Computed values

Q: What does r2SCAN+rVV10 and r2SCAN give for orthorhombic CsCuS4 in P212121?
A: The elastic constant (C44) is 5.7 GPa, the elastic constant (C55) is 11.2 GPa and the elastic constant (C66) is 11.8 GPa.

Task: estimate the r²SCAN result for rhombohedral LaBiO3 in R3c.
Answer: elastic constant (C11) 100 GPa, elastic constant (C12) 69.4 GPa, elastic constant (C13) 19.3 GPa, elastic constant (C33) 47.8 GPa, elastic constant (C44) 18.8 GPa and elastic constant (C14) 5.7 GPa

Q: What does r²SCAN give for alpha-Na2S2 in P-62m?
A: The elastic constant (C11) is 54.6 GPa, the elastic constant (C12) is 21.7 GPa, the elastic constant (C13) is 11.3 GPa, the elastic constant (C33) is 69.8 GPa and the elastic constant (C44) is 10.2 GPa.

Task: estimate the r2SCAN+U and HSE06 result for monoclinic GaWMoO6 in Pc.
Answer: elastic constant (C46) 2.5 GPa

Q: What does r2SCAN+U and HSE06 give for Rb5Fe3O6 in I-42d?
A: The elastic constant (C11) is 61.8 GPa, the elastic constant (C12) is 46.9 GPa, the elastic constant (C13) is 32.5 GPa, the elastic constant (C33) is 48.2 GPa, the elastic constant (C44) is 12.1 GPa and the elastic constant (C66) is 30.6 GPa.

Task: estimate the r²SCAN result for cubic Zn4B6O13 in I-43m.
Answer: elastic constant (C11) 316 GPa, elastic constant (C12) 145 GPa and elastic constant (C44) 102 GPa
In the lab, it shows a C11 of 312.2 GPa (ultrasonic resonance), a C12 of 137.6 GPa (ultrasonic resonance) and a C44 of 102.3 GPa (ultrasonic resonance).

Q: What does r²SCAN give for orthorhombic Ba5(BO3)3(CN) in C2221?
A: The elastic constant (C11) is 125 GPa, the elastic constant (C12) is 44.9 GPa, the elastic constant (C13) is 52.5 GPa, the elastic constant (C22) is 92.8 GPa, the elastic constant (C23) is 47.0 GPa and the elastic constant (C33) is 99.8 GPa.

Q: What does r2SCAN+U and HSE06 give for monoclinic YBi3Cr4O12 in Pm?
A: The elastic constant (C44) is 105 GPa, the elastic constant (C55) is 103 GPa, the elastic constant (C66) is 87.2 GPa, the elastic constant (C15) is 3.7 GPa, the elastic constant (C25) is -1.0 GPa and the elastic constant (C35) is -0.5 GPa.

Task: estimate the r²SCAN result for rhombohedral BiScS3 in R3c.
Answer: elastic constant (C11) 101 GPa, elastic constant (C12) 54.4 GPa, elastic constant (C13) 44.6 GPa, elastic constant (C33) 84.2 GPa, elastic constant (C44) 31.7 GPa and elastic constant (C14) -1.4 GPa

Q: What does r²SCAN give for MgHgSi2As4 in I-4?
A: The elastic constant (C11) is 102 GPa, the elastic constant (C12) is 49.7 GPa, the elastic constant (C13) is 53.9 GPa, the elastic constant (C33) is 86.7 GPa, the elastic constant (C44) is 45.7 GPa and the elastic constant (C66) is 42.2 GPa.

Q: What does r²SCAN give for ZnBeSi2N4 in I-4?
A: The elastic constant (C16) is -1.3 GPa.

Task: estimate the r²SCAN result for orthorhombic ZnGaON in Pca21.
Answer: elastic constant (C44) 59.1 GPa, elastic constant (C55) 68.5 GPa and elastic constant (C66) 65.5 GPa

Task: estimate the r2SCAN+U and HSE06 result for rhombohedral Ga2AlCrO6 in R3.
Answer: elastic constant (C15) -19.7 GPa

Q: What does r2SCAN+U and HSE06 give for monoclinic MnFeV4O12 in C2?
A: The elastic constant (C11) is 103 GPa, the elastic constant (C12) is 44.7 GPa, the elastic constant (C13) is 39.7 GPa, the elastic constant (C22) is 81.9 GPa, the elastic constant (C23) is 34.3 GPa and the elastic constant (C33) is 110 GPa.

Q: What does r²SCAN give for ZrIrSb in F-43m?
A: The elastic constant (C11) is 260 GPa, the elastic constant (C12) is 114 GPa and the elastic constant (C44) is 79.5 GPa.

Task: estimate the r2SCAN+rVV10 and r2SCAN result for SrCaAs2 in P-62m.
Answer: elastic constant (C11) 86.0 GPa, elastic constant (C12) 33.1 GPa, elastic constant (C13) 26.2 GPa, elastic constant (C33) 91.5 GPa and elastic constant (C44) 31.8 GPa